cubic MgPtAgIn (No. 216) was studied in WC, where its D(E) averaged from about 0.2 eV below to about 0.2 eV above E_F equals 0.295 states/eV per atom and its Fermi-surface average of v_F equals 11.53 10⁵ m/s.

Within SevenNet-0 (machine-learned potential), MgCu2SnSe4 (I-4) is found to have a lowest optical-branch frequency at the BZ center (negative for an imaginary mode) of 47.25 1/cm.

trigonal Ti2Ta3WC3 (No. 156) was studied in PET-OMAD-S (machine-learned potential), where its formation enthalpy equals -0.61 eV atom⁻¹.

Within SevenNet-l3i5 (machine-learned potential), Mg3Sc4Ru (P4/mmm) is found to have a formation enthalpy of -0.22 eV atom⁻¹.

Ba3Fe2PbSe9 (P-3m1) was studied in r2SCAN, where its D(E) averaged from about 0.4 eV below to about 0.4 eV above E_F equals 0.570 states/eV per atom, its spin polarisation near the Fermi level equals 4.05 %, its elastic stiffness constant C11 equals 57.48 GPa, its elastic stiffness constant C12 equals 41.77 GPa, its elastic stiffness constant C13 equals 30.10 GPa and its elastic stiffness constant C33 equals 34.14 GPa.

Within PBEsol, YNbS4 (I41/a) is found to have a theoretical min. direct gap of 0.783 eV.

Within HSE06, cubic LaYGaIn (No. 216) is found to have a mean atomic volume of 26.9 Å³/atom.

HfZr3Zn2In2 (I4mm) was studied in PET-OMAD-S (machine-learned potential), where its bulk modulus equals 101 GPa.

tetragonal Au2In2BiSb (No. 115) ((001) biaxial strain, ε = +2%) was studied in HSE06, where its theoretical VBM–CBM gap equals 0.00 eV.

Within PET-OMAD-S (machine-learned potential), V3Te (Pm-3n) is found to have a mean atomic volume of 14.3 Å³/atom.

Within r2SCAN, Ga2TaAsO8 (Cmmm) (-3.6% biaxial strain in the (010) plane, other dimensions held) is found to have a mean distance to the closest neighbouring atom of 1.833 Å, a distance from arsenic to the closest atom in its first coordination shell of 1.770 Å and a longest As bond length in the first coordination shell of 1.831 Å.

Within PET-OMat-S (machine-learned potential), Co2GaGe2 (P-3m1) is found to have a Hill shear modulus of 53.75 GPa, a Hill-averaged Young's modulus of 142.3 GPa, an elastic stiffness constant C11 of 184.4 GPa, an elastic stiffness constant C12 of 86.45 GPa, an elastic stiffness constant C13 of 100.6 GPa and an elastic stiffness constant C33 of 306.1 GPa.

Within HSE06, trigonal Ge6S5Se (No. 164) is found to have a mean atomic volume of 20.1 Å³/atom.

Within r²SCAN+D3(BJ), monoclinic BiSbTe5 (No. 8) (uniaxial [010] strain of -1%) is found to have a lowest optical-branch frequency at the BZ center (negative for an imaginary mode) of 32.38 1/cm.

Ti3Al (P63/mmc) was studied in rSCAN (remark: doubtful: it includes the strain energy of another functional's geometry), where its formation enthalpy equals -0.31 eV atom⁻¹. Experiment gives it a formation enthalpy of -96 kJ/mol.

Within HSE06, tetragonal ordered BeSe0.25Te0.75 (No. 115) (under an applied pressure of 2 GPa) is found to have a mean atomic volume of 20.3 Å³/atom.